DFT-HSE06 gives Cu2GeSe3 (Cc) a calculated band gap of 0.4 eV. Experimentally, it has a band gap of 0.81 eV (300 K, optical absorption edge).
DFT-PBE gives Fe2B (I4/mcm) (remark: doubtful) an average volume per atom of 9 Å³ per atom. In experiments on it, the volume is 9.24 Å³/atom (diffraction).
DFT (LDA) predicts that ordered Si0.5Ge0.25Sn0.25 (R3m) (uniaxial [11-20] strain of -1%) has a density of states N(E) averaged over approximately E_F ± 0.2 eV of 0.079 states/eV per atom.
DFT-r2SCAN gives ordered Mg0.5Cd0.5Te (R3m) (keeping the MgZnTe2 lattice) (remark: without LO-TO splitting) a top zone-centre optical mode of 290 cm⁻¹.
DFT-PBE predicts that Ni3Cu3Sn2 (Pm) has a formation energy of -0.1 eV/atom.
optB88-vdW gives In2AlAs2Sb (Imm2) (+1.2% biaxial strain in the (010) plane) a calculated band gap of 0.0 eV.
PET-OMAD-S (machine-learned potential) predicts that ordered Sn0.5Si0.5C (R3m) ((0001)-plane biaxial strain: +2.4%, cell clamped out of plane) (remark: without LO-TO splitting) has a top zone-centre optical mode of 759 cm⁻¹.
DFT-PBEsol gives ordered PtGe0.5Si0.5 (Pmn21) a longest center-to-vertex distance in the Pt coordination polyhedron of 3.060 Å.